1. Ba2CN2Cl2 (C2/m): r²SCAN calculated band gap 4.43 eV
2. CaPbGe2O6 (Fm-3m): HSE calculated band gap 1.49 eV
3. RbTaP2O8 (C2/m): r2SCAN0 calculated band gap 6.13 eV
4. CaScAgTe3 (Cmcm): PBE0-1/3 calculated band gap 2.04 eV
5. GdNaS2 (R-3m): PBEsol+U+SOC calculated band gap 1.83 eV; vs expt.: GdNaS2 (R-3m): band gap 3.76 eV (doped, band edge in photoluminescence excitation)
6. Ga6NP4As (P3m1), at 10 GPa: HSE (remark: doubtful: the run may have ended in a false, metastable or unconverged electronic or spin state) calculated band gap 0.21 eV
7. Zn6TeS5 (P31m): GGA-PBEsol calculated band gap 1.71 eV
8. IrCo4Ni2 (R3m), -2% biaxial strain in the (0001) plane: BEEF-vdW calculated band gap 0.00 eV
9. C3Si (Pmma), +3% biaxial strain in the (001) plane: LDA calculated band gap 0.56 eV
10. ZrTaN2 (Pmma), on the lattice of TaNbN2: HSE calculated band gap 0.00 eV
11. MnTe2 (P6_3mc), on the lattice of TiTe2: MS-B86bl calculated band gap 0.00 eV
12. TiV3In2B2 (P3m1), on the lattice of TiV3In2C2: MVS calculated band gap 0.00 eV
13. BaCuSeF (P4/nmm): WC calculated band gap 1.39 eV; vs expt.: band gap 3.0 eV (optical measurement)
14. Ba2TlNbO6 (I4/m): r2SCANh calculated band gap 3.45 eV
15. ordered PbSnTe0.5S0.5Se (Cm): rev-vdW-DF2 calculated band gap 0.49 eV
16. ordered WPbS2.5Se1.5 (P3m1), at 2 GPa: MGGAC calculated band gap 0.00 eV